First-principles data

DFT-PBEsol gives L10 NiPd a longitudinal acoustic velocity (polycrystalline average) of 5.431 km/s, a transverse elastic wave velocity in the polycrystal of 2.760 km/s and a θD^el of 395.5 K. DFT (LDA) predicts that HgTe (F-43m) (remark: doubtful) has a longitudinal acoustic velocity (polycrystalline average) of 2.822 km/s, a transverse elastic wave velocity in the polycrystal of 1.276 km/s and a θD^el of 132.3 K. Experimentally, HgTe (F-43m) has a longitudinal speed of sound of 2.76 km/s (298 K) and a Debye temperature of 141.5 K. DFT-PBEsol gives orthorhombic Ga₂AlAs₂Sb (Imm2) a longitudinal acoustic velocity (polycrystalline average) of 4.779 km/s, a transverse elastic wave velocity in the polycrystal of 2.735 km/s and a θD^el of 310.4 K. optB88-vdW predicts that zinc-blende gallium(III) nitride (F4̄3m) has a longitudinal acoustic velocity (polycrystalline average) of 7.039 km/s, a transverse elastic wave velocity in the polycrystal of 4.059 km/s and a θD^el of 588.1 K. As measured, GaN (P63mc) has a longitudinal speed of sound of 7.799 km/s (single crystal, average of measured single-crystal elastic constants), a transverse speed of sound of 4.444 km/s (single crystal, average of measured single-crystal elastic constants) and a Debye temperature of 600 K (298 K). PET-OMat-S+D3(BJ) (machine-learned potential) gives monoclinic Al₂In₂P₂AsSb (Pm) a longitudinal acoustic velocity (polycrystalline average) of 4.824 km/s, a transverse elastic wave velocity in the polycrystal of 2.621 km/s and a θD^el of 295.7 K. PET-MAD-S 1.6 (machine-learned potential) predicts that monoclinic In₂Ga₂As₂SbP (Pm) has a longitudinal acoustic velocity (polycrystalline average) of 4.303 km/s, a transverse elastic wave velocity in the polycrystal of 2.427 km/s and a θD^el of 270.5 K. EAM (force field) gives cubic FeW₃ (Fm3̄m) a longitudinal acoustic velocity (polycrystalline average) of 4.984 km/s, a transverse elastic wave velocity in the polycrystal of 2.723 km/s and a θD^el of 367.6 K. CHGNet 0.3.0+D3(BJ) (machine-learned potential) predicts that zinc-blende cadmium(II) sulfide (F4̄3m) has a longitudinal acoustic velocity (polycrystalline average) of 4.269 km/s, a transverse elastic wave velocity in the polycrystal of 2.050 km/s and a θD^el of 233.8 K. As measured, CdS (P63mc) has a longitudinal speed of sound of 4.5 km/s (single crystal, 300 K, piezoelectrically active mode) and a transverse speed of sound of 1.79 km/s. As measured, CdS (wurtzite, P63mc) has a Debye temperature of 219 K (0 K). DFT-PBEsol gives rhombohedral AlGa₃SbAs₃ (R3m) a longitudinal acoustic velocity (polycrystalline average) of 4.821 km/s, a transverse elastic wave velocity in the polycrystal of 2.771 km/s and a θD^el of 316.8 K. DFT-PBEsol gives cubic ZrTi₃Co₄Sb₄ (P4̄3m) a longitudinal acoustic velocity (polycrystalline average) of 5.802 km/s, a transverse elastic wave velocity in the polycrystal of 3.236 km/s and a θD^el of 418.1 K. PET-OMat-S (machine-learned potential) gives trigonal In₃AlGa₂N₆ (P31m) a longitudinal acoustic velocity (polycrystalline average) of 6.335 km/s, a transverse elastic wave velocity in the polycrystal of 3.577 km/s and a θD^el of 495.2 K. optB88-vdW predicts that NaCl-type cadmium selenide has a longitudinal acoustic velocity (polycrystalline average) of 3.904 km/s, a transverse elastic wave velocity in the polycrystal of 2.106 km/s and a θD^el of 242.8 K. In experiments on CdSe (P63mc), the longitudinal speed of sound is 3.63 km/s, the transverse speed of sound is 1.54 km/s (300 K) and the Debye temperature is 180 K. DFT-PBEsol gives tetragonal HfSnSi₂O₈ (I4̄m2) a longitudinal acoustic velocity (polycrystalline average) of 7.506 km/s, a transverse elastic wave velocity in the polycrystal of 4.009 km/s and a θD^el of 604.6 K. SevenNet-l3i5+D3(BJ) (machine-learned potential) gives monoclinic InAl₂GaAs₃Sb (Cm) a longitudinal acoustic velocity (polycrystalline average) of 4.450 km/s, a transverse elastic wave velocity in the polycrystal of 2.287 km/s and a θD^el of 257.6 K. revPBE predicts that 3C-silicon carbide (F4̄3m) has a longitudinal acoustic velocity (polycrystalline average) of 12.19 km/s, a transverse elastic wave velocity in the polycrystal of 7.773 km/s and a θD^el of 1155 K. Experiment gives it a longitudinal speed of sound of 11.2 km/s (cubic) and a Debye temperature of 1200 K (3C). Experiment gives SiC (phase not stated) a transverse speed of sound of 7.64 km/s (ceramic, density 3.1 g/cm3, acoustic microscopy pulse echo). DFT-PBEsol predicts that hexagonal ordered Zr₀.₅Ti₀.₅Re₂ (P6₃mc) has a longitudinal acoustic velocity (polycrystalline average) of 4.990 km/s, a transverse elastic wave velocity in the polycrystal of 2.199 km/s and a θD^el of 290.3 K. GFN1-xTB (tight binding) predicts that trigonal Sn₃Si₅Ge₄ (P31m) has a longitudinal acoustic velocity (polycrystalline average) of 4.888 km/s, a transverse elastic wave velocity in the polycrystal of 2.505 km/s and a θD^el of 284.8 K. PET-OMAD-S (machine-learned potential) gives monoclinic InGa₂Al₂AsSb₄ (C2) a longitudinal acoustic velocity (polycrystalline average) of 4.087 km/s, a transverse elastic wave velocity in the polycrystal of 2.255 km/s and a θD^el of 244.7 K. r2SCAN+D3(BJ) predicts that cubic AlSb (aluminum antimonide) (F4̄3m) has a longitudinal acoustic velocity (polycrystalline average) of 4.890 km/s, a transverse elastic wave velocity in the polycrystal of 2.772 km/s and a θD^el of 298.3 K. Experiment gives it a longitudinal speed of sound of 4.85 km/s (298 K), a transverse speed of sound of 2.84 km/s and a Debye temperature of 292 K. PET-MAD-S 1.6 (machine-learned potential) predicts that B1 calcium selenide has a longitudinal acoustic velocity (polycrystalline average) of 5.094 km/s, a transverse elastic wave velocity in the polycrystal of 3.045 km/s and a θD^el of 337.6 K. GFN1-xTB (tight binding) predicts that BN (F-43m) has a longitudinal acoustic velocity (polycrystalline average) of 15.76 km/s, a transverse elastic wave velocity in the polycrystal of 10.13 km/s and a θD^el of 1835 K. Experimentally, it has a longitudinal speed of sound of 16000 m/s (zinc blende, orientational average, inelastic X-ray scattering), a transverse speed of sound of 11200 m/s (zinc blende, orientational average, inelastic X-ray scattering) and a Debye temperature of 1700 K (zincblende). DFT-PBE predicts that GaAl4P3As2 (Imm2) has a longitudinal acoustic velocity (polycrystalline average) of 6.497 km/s, a transverse elastic wave velocity in the polycrystal of 3.739 km/s and a θD^el of 441.8 K. PBE+D3(BJ) gives antiperovskite Sr₃SnO (Pm3̄m) (remark: doubtful) a longitudinal acoustic velocity (polycrystalline average) of 4.521 km/s, a transverse elastic wave velocity in the polycrystal of 2.818 km/s and a θD^el of 308.9 K. DFT-r2SCAN gives monoclinic ordered AlP₀.₂₅As₀.₇₅ (Pm) a longitudinal acoustic velocity (polycrystalline average) of 6.424 km/s, a transverse elastic wave velocity in the polycrystal of 3.660 km/s and a θD^el of 430.4 K.